First-principles data

- In3SeF7 (P3m1), freestanding sheet, 1 layer: HISS (remark: doubtful) electron affinity 3.8 eV
- Sc4Pd2NiZn (R-3m), zinc-site cadmium, 1 in 4: r2SCAN lattice constant a 4.646 Å, lattice constant c 22.70 Å, mean distance from the doped site to its 14 nearest neighbours 3.072 Å, change in volume per atom 1.084 %
- chalcopyrite AgGaS2 (I-42d), Te substituting for Ag, 25% Te: LDA (remark: doubtful: the moment doesn't fit the electron count, so bands are partly filled on this k-mesh) net spin moment of the cell 0.771 μB, largest spin moment on one atom 0.217 μB
- MgPd2Cu (P4/mmm): r2SCAN lattice constant a 4.224 Å, lattice constant c 3.186 Å
- MnCo3 (R-3m): HLE17 density of states within about 0.4 eV of the Fermi level 0.945 states/eV per atom, spin polarisation near the Fermi level -75.65 %
- Hf2NbMo3 (R-3m), hafnium-site tantalum, 1 in 8: PBEsol density of states within about 0.4 eV of the Fermi level 0.633 states/eV per atom
- cassiterite (SnO2): r2SCAN volume 12 Å³ per atom; vs lab value: volume 11.92 Å³/atom (diffraction)
- HfTiMoNi (P4mm), (110) surface plane, 9.0 Å film: HSE06 work function 4.0 eV
- AcSCl (F-43m), chlorine-site iodine, 1 in 16: r2SCANh calculated widest gap near the Fermi level 4.277 eV, calculated gap between filled and empty levels 4.277 eV
- Zr5TaRu8Ga2 (P2/m): r2SCAN mean distance from Ga to its 14 nearest neighbours 2.926 Å
- BeGaAlTe4 (I-4), neutral aluminum-on-gallium antisite defect, 35-atom cell: r2SCAN mean outward shift of the defect site's first shell of neighbours -0.006 Å, largest shift of a host atom 0.010 Å
- BaAg2GeSeS3 (Cm): PBEsol formation energy -0.8 eV per atom